| Crystal | Space group | Functional | V/N [A^3/atom] | expt. |
|---|---|---|---|---|
| monoclinic LiAlCl4 (lithium aluminium chloride) | P2_1/c, no. 14 | r2SCAN | 25 | volume 24.63 Å³/atom (diffraction) |
| CrPt11Ge24 | P2/m | r2SCAN | 18 | - |
| triclinic AsBaHf7O16 | P1, no. 1 | r2SCAN | 13 | - |
| orthorhombic CGaV3 | Cmcm, no. 63 | r2SCAN+rVV10 | 12 | - |
| wurtzite-derived zinc antimony nitride | - | r2SCAN+rVV10 | 13 | - |
| BaPdGe2 | Cmcm | r2SCAN+rVV10 | 23 | - |
| tetragonal ordered Hg0.2Cd0.8Te | I-4, no. 82 | r2SCAN | 35 | - |
| MgTiN2 | R-3m | r2SCAN+rVV10 | 10 | - |
| HgCdAsCl | Pmma | r2SCAN+rVV10 | 29 | - |
| tetragonal AgAlSc4Si4 | P4/m, no. 83 | r2SCAN | 18 | - |
| orthorhombic Ca2GeZn3 | Pmc2_1, no. 26 | r2SCAN+rVV10 | 20 | - |
| orthorhombic AgAlHg2Te4 | Pmn2_1, no. 31 | HSE06+D3 | 31 | - |